{"formula": "TaPt", "sg": "Pmma", "xc": "PBEsol", "average volume per atom [A^3/atom]": 15.9}
{"formula": "Sn2GeSe3", "sg": "P3m1", "case": "+1.6% biaxial strain in the (11-20) plane", "xc": "MACE-MPA-0 (machine-learned potential)", "average volume per atom [A^3/atom]": 26.4}
{"formula": "BaSrCa2Zn2Te6", "sg": "Amm2", "xc": "PET-OMAD-S (machine-learned potential)", "average volume per atom [A^3/atom]": 31.2}
{"formula": "ordered Hf0.75Zr0.25N", "sg": "Pmmm", "xc": "MACE-MPA-0 (machine-learned potential)", "average volume per atom [A^3/atom]": 11.8}
{"formula": "Sc2ZrIn", "sg": "P4/mmm", "case": "-2% equibiaxial strain in (001)", "xc": "r2SCAN", "average volume per atom [A^3/atom]": 22.9}
{"formula": "Ge2C", "sg": "I-4m2", "xc": "r2SCAN", "average volume per atom [A^3/atom]": 15.1}
{"formula": "L10 CoFe", "sg": "P4/mmm", "xc": "r²SCAN+rVV10", "average volume per atom [A^3/atom]": 11.0, "measured": "CoFe (Pm-3m): volume 11.66 Å³/atom (diffraction)"}
{"formula": "Zr3TiN", "sg": "Pm-3m", "xc": "TM", "average volume per atom [A^3/atom]": 18.0}
{"formula": "Ti2Nb", "sg": "Cmcm", "xc": "PBEsol", "average volume per atom [A^3/atom]": 17.0}
{"formula": "BaSr2CaSe4", "sg": "P2/m", "xc": "rev-vdW-DF2", "average volume per atom [A^3/atom]": 31.4}
{"formula": "MgLaCu", "sg": "P4/nmm", "xc": "r2SCAN", "average volume per atom [A^3/atom]": 23.8}
{"formula": "Li2RaGeSe4", "sg": "I-42m", "case": "-0.8% equibiaxial strain in (001)", "xc": "HSE06", "average volume per atom [A^3/atom]": 26.6}
{"formula": "indium(III) arsenate", "sg": "I-4", "xc": "HSE06", "average volume per atom [A^3/atom]": 19.9}
{"formula": "Al4AsSb3", "sg": "Amm2", "case": "at 3 GPa", "xc": "r2SCAN", "average volume per atom [A^3/atom]": 26.6}
{"formula": "K4Cu4SeS3", "sg": "Imm2", "case": "-2.4% biaxial strain in the (010) plane", "xc": "r2SCAN", "average volume per atom [A^3/atom]": 21.4}
{"formula": "RuGa2", "sg": "Fddd", "case": "-2% biaxial strain in the (100) plane", "xc": "r²SCAN-L", "average volume per atom [A^3/atom]": 13.8}
{"formula": "RbVBr6", "sg": "C2/m", "xc": "r2SCAN", "average volume per atom [A^3/atom]": 34.4}
{"formula": "IrCuAl2", "sg": "P63mc", "xc": "PBEsol", "average volume per atom [A^3/atom]": 14.4}
{"formula": "CoRh2Ni3Zn6", "sg": "Immm", "xc": "HSE06", "average volume per atom [A^3/atom]": 12.3}
{"formula": "Nb2Ni4Al3Ge3", "sg": "I4/mmm", "xc": "PBEsol", "average volume per atom [A^3/atom]": 13.3}
{"formula": "Ca3AlO", "sg": "Pm-3m", "case": "ε_[110] = +0.5%, uniaxial", "xc": "HSE03", "remark": "doubtful: the k-mesh, or the interpolation on it, may be too coarse", "average volume per atom [A^3/atom]": 22.7}
{"formula": "V2W2CN3", "sg": "Pmm2", "xc": "SOGGA", "average volume per atom [A^3/atom]": 9.3}
{"formula": "HfOsIrAl", "sg": "F-43m", "xc": "r2SCAN", "average volume per atom [A^3/atom]": 15.3}
{"formula": "Ta2ZnAl", "sg": "Amm2", "case": "+1% equibiaxial strain in (001)", "xc": "HSEsol", "average volume per atom [A^3/atom]": 16.2}
{"formula": "ScAuGe", "sg": "P63mc", "case": "ε_[11-20] = -0.5%, uniaxial", "xc": "r2SCAN", "average volume per atom [A^3/atom]": 18.6, "measured": "unstrained ScAuGe (P63mc): volume 18.34 Å³/atom (diffraction)"}
{"formula": "TiMo7", "sg": "P4/mmm", "case": "-2% equibiaxial strain in (001)", "xc": "EAM (force field)", "average volume per atom [A^3/atom]": 15.4}
{"formula": "V6RuPd", "sg": "Pm-3", "xc": "PBEsol", "average volume per atom [A^3/atom]": 13.2}
{"formula": "Co4Al3Si", "sg": "P4/mmm", "xc": "PET-OMat-S (machine-learned potential)", "average volume per atom [A^3/atom]": 11.4}
{"formula": "BaCa", "sg": "P-3m1", "xc": "r2SCAN", "average volume per atom [A^3/atom]": 53.1}
{"formula": "YTeCl", "sg": "P4/nmm", "xc": "r2SCAN", "average volume per atom [A^3/atom]": 25.5}
{"formula": "SnCd4S2Te3", "sg": "R3m", "xc": "PBEsol+D3(BJ)", "average volume per atom [A^3/atom]": 30.8}
{"formula": "ordered HgAs1.25P0.75", "sg": "P1", "xc": "PBEsol", "average volume per atom [A^3/atom]": 25.4}